DFT results

formula  symmetry  case  theory  volume [Å³/atom]  lab value
chalcopyrite In0.5Ga0.5P  No. 122  -  PET-OMat-S (machine-learned potential)  23.5  -
RbNa2TeF  No. 123  -  WC  25.6  -
TiNiCuAl  No. 216  (001)-plane biaxial strain: -1%  vdW-DF-C09  12.8  -
PtCd5  No. 65  -  GGA-PBEsol  18.8  -
AgMg2AlTe4  No. 121  at a pressure of 1.5 GPa  GGA-PBEsol  30.6  -
LaOs2Si2  I4/mmm  -  r²SCAN  18.0  -
NbCuRhAl  P4mm  -  r²SCAN  14.2  -
TiCu4Al3  P4/mmm  -  r²SCAN  13.2  -
Ba3VSe5  No. 140  -  GGA-PBEsol  28.9  -
ScRh3  Pm-3m  -  HSE  14.6  volume = 14.93 Å³/atom (diffraction)
SrLaCuIn  No. 216  -  GGA-PBEsol  27.7  -
magnesium telluride  No. 136  -  HSE  35.2  MgTe (P63mc): volume = 32.42 Å³/atom (diffraction)
TiNb4AlC2  P-6m2  -  MACE-MPA-0 (machine-learned potential)  15.0  -
zirconium carbosulfide  No. 160  -  r²SCAN  15.5  Zr2CS (P63/mmc): volume = 15.12 Å³/atom (diffraction)
ordered NbMoS0.5Se3.5  No. 156  -  rVV10  21.8  -
Ga2Al4P3Bi3  No. 115  -  AM05  25.7  -